First-principles data

With r²SCAN, we obtain for BeTe (F-43m) (+1.5% biaxial strain in the (111) plane) an atomic volume of 23.3 Å^3/atom. With HSE, we obtain for SeTe3Zn4 (I-42m, tetragonal) an atomic volume of 27.4 Å^3/atom. With r²SCAN, we obtain for Sc3Ru2Tl (P4/mmm) an atomic volume of 18.5 Å^3/atom. Calculations on TaRhAu2 (P4/mmm) with LDA yield an atomic volume of 15.7 Å^3/atom. Calculations on LiCd2GaS4 (I-42m) with GGA-PBEsol yield an atomic volume of 22.2 Å^3/atom. With HSE, we obtain for Mo3Ru2Ni (P-6m2) an atomic volume of 13.9 Å^3/atom. With GGA-PBEsol, we obtain for Ca2O4Si (Pbam, orthorhombic) an atomic volume of 11.0 Å^3/atom. Experimentally, Ca2O4Si (P21/c) has a volume of 12.24 Å³/atom (diffraction). With GGA-PBEsol, we obtain for AgAlSe2 (P3m1, trigonal) an atomic volume of 20.9 Å^3/atom. Experiment gives AgAlSe2 (I-42d) a volume of 23.83 Å³/atom (diffraction). Calculations on AlBGaInP4 (Pm, monoclinic) with GFN1-xTB (tight binding) yield an atomic volume of 20.4 Å^3/atom. With PET-OMat-S+D3(BJ) (machine-learned potential), we obtain for BiKS2 (R3m, rhombohedral) an atomic volume of 26.8 Å^3/atom. When BiKS2 (R-3m) is measured, the volume is 27.18 Å³/atom (293 K, diffraction). Calculations on Mg2NaInSe4 (Cm) with Hartree-Fock yield an atomic volume of 29.7 Å^3/atom. Calculations on CaIr2Ti2 (I4/mmm, tetragonal) with r²SCAN-L yield an atomic volume of 19.5 Å^3/atom. Calculations on CuMgPtSn (F-43m, cubic) with optPBE-vdW yield an atomic volume of 17.1 Å^3/atom. Calculations on hexagonal Na3P (P63/mmc) with SCAN yield an atomic volume of 22.7 Å^3/atom. When it is measured, the volume is 23.32 Å³/atom (165 K, diffraction). Calculations on CdSe2Sn (P4/mmm, tetragonal) with HSEsol yield an atomic volume of 24.1 Å^3/atom. Calculations on HfZrMoN2 (R3m) with LDA yield an atomic volume of 12.6 Å^3/atom. Calculations on Ga6AsP2Sb3 (C2/m) with GGA-PBEsol yield an atomic volume of 20.1 Å^3/atom. Calculations on MoPt5 (P-62m) with OFR2 yield an atomic volume of 15.1 Å^3/atom. With PET-MAD-S 1.6 (machine-learned potential), we obtain for Ni2PdS4 (Cmmm) an atomic volume of 15.6 Å^3/atom. Calculations on Ir2RhV (P4/mmm, tetragonal) (-1% (110) biaxial strain) with optB88-vdW yield an atomic volume of 13.8 Å^3/atom. With optB88-vdW, we obtain for N2SSbTi4 (P-6m2, hexagonal) an atomic volume of 13.5 Å^3/atom. Calculations on Bi2GaSbSnZn (Imm2, orthorhombic) with r²SCAN+SOC yield an atomic volume of 33.0 Å^3/atom. Calculations on TiFe (Cmmm) with r²SCAN (remark: doubtful) yield an atomic volume of 13.6 Å^3/atom. In the lab, TiFe (Pm-3m) shows a volume of 13.18 Å³/atom (diffraction). Calculations on Co2Ir3Ti3 (P-62m, hexagonal) (uniaxially strained by -3.6% along [0001]) with GGA-PBEsol yield an atomic volume of 13.2 Å^3/atom. With vdW-DF2, we obtain for GeSe5Zn4 (I4, tetragonal) an atomic volume of 23.9 Å^3/atom. With r²SCAN+D4, we obtain for Li2AlBSe4 (I-4) an atomic volume of 20.3 Å^3/atom. With MS-B86bl, we obtain for IrRhSr (Imma, orthorhombic) an atomic volume of 19.0 Å^3/atom. With PET-OMAD-S (machine-learned potential), we obtain for Be2HgS4Zn (P-42m, tetragonal) (-1% (001) biaxial strain) an atomic volume of 17.6 Å^3/atom. With rVV10, we obtain for Hg2PbSeTe2 (P3m1, trigonal) an atomic volume of 29.9 Å^3/atom. Calculations on C4NbSi2Ta (P3m1, trigonal) with r²SCAN yield an atomic volume of 12.3 Å^3/atom. Calculations on Be2SSe (I-42d) with PET-OMat-S (machine-learned potential) yield an atomic volume of 15.9 Å^3/atom. Calculations on SiGe (P-4m2) (+2% uniaxial strain along [100]) with GGA-PBEsol yield an atomic volume of 21.5 Å^3/atom.